First-principles data

(001) AuAg$_{3}$ surface (C2/m, monoclinic), 4.9-Å-thick slab; DFT (PBE); density of states within about 0.2 eV of the Fermi energy 0.315 states/eV per atom
α-Ta2C (P-3m1), (10-10) surface, 8.0 Å film; DFT (PBEsol); density of states within about 0.2 eV of the Fermi energy 0.821 states/eV per atom
(001) LiAg$_{2}$ surface (P2/m, monoclinic), 13.5-Å-thick slab; DFT (PBE); density of states within about 0.2 eV of the Fermi energy 0.308 states/eV per atom
WC-type molybdenum mononitride; DFT (PBEsol); density of states within about 0.2 eV of the Fermi energy 0.530 states/eV per atom; mean magnitude of the group velocity on the Fermi surface 6.413 10⁵ m/s
L10 NiFe; vdW-DF2; density of states within about 0.2 eV of the Fermi energy 0.602 states/eV per atom; mean magnitude of the group velocity on the Fermi surface 4.892 10⁵ m/s; spin polarization P close to the Fermi level -51.13 %; max. atomic spin moment m$_{s}$ 2.679 Bohr magnetons [experimental value: NiFe (alloy, Fm-3m): ordered moment = 2.6 μB (for Fe, neutron diffuse scattering)]
(100) Hf$_{3}$C$_{2}$N surface (C2/m, monoclinic), 20.5-Å-thick slab; DFT (PBEsol); density of states within about 0.2 eV of the Fermi energy 0.188 states/eV per atom
(101) theta-Al$_{2}$Cu surface, 9.4-Å-thick slab; vdW-DF-cx; density of states within about 0.2 eV of the Fermi energy 0.377 states/eV per atom
(110) copper(II) telluride surface (Fm$\bar{3}$m, cubic), 9.5-Å-thick slab; DFT (PBE); density of states within about 0.2 eV of the Fermi energy 0.469 states/eV per atom
(010) Fe$_{3}$CoPdNi surface (Cm, monoclinic), 5.4-Å-thick slab; r2SCAN meta-GGA; density of states within about 0.2 eV of the Fermi energy 0.791 states/eV per atom; spin polarization P close to the Fermi level -68.48 %; max. atomic spin moment m$_{s}$ 3.197 Bohr magnetons
Nb$_{3}$CN$_{2}$ (P$\bar{6}$m2, hexagonal); r2SCAN+D3(BJ); density of states within about 0.2 eV of the Fermi energy 0.396 states/eV per atom
(100) rutile ruthenium oxide surface, 6.7-Å-thick slab; AM05; density of states within about 0.2 eV of the Fermi energy 0.694 states/eV per atom
hcp copper; DFT (PBEsol); density of states within about 0.2 eV of the Fermi energy 0.322 states/eV per atom; mean magnitude of the group velocity on the Fermi surface 9.676 10⁵ m/s